Calculated properties

| Compound | Space group | System | Method | Atomic volume [A^3/atom] | lab value |
|---|---|---|---|---|---|
| WRu3 | No. 25 | - | r2SCAN+SOC | 14.1 | - |
| LaRh2Si2N | No. 139 | biaxially strained by +3% in the (100) plane | r²SCAN | 16.3 | - |
| NaCdSb | No. 194 | - | HSE06 | 28.7 | - |
| MgAl2GeO6 | No. 146 | - | PBEsol | 9.1 | - |
| RhSn2 | No. 140 | - | PBEsol | 19.4 | volume = 19.37 Å³/atom (diffraction) |
| Cu5Ge | No. 65 | - | r²SCAN | 12.0 | - |
| Al2Ge2Se3S | No. 42 | - | OFR2 | 22.1 | - |
| HgBr (mercury(I) bromide) | No. 139 | - | rev-vdW-DF2 | 30.6 | volume = 30.00 Å³/atom (diffraction) |
| 27R-carborundum | No. 160 | [1-100] axis strained uniaxially by -3% | SOGGA | 10.1 | unstrained SiC (27-layer polytype, R3m): volume = 10.34 Å³/atom (diffraction) |
| Cs4Au2SbP | No. 38 | - | PET-OMat-S (machine-learned potential) | 40.7 | - |
| HgWN2 | No. 194 | - | GAM | 14.0 | - |
| TaNb2MoP4 | P3m1 | - | PBEsol | 15.2 | - |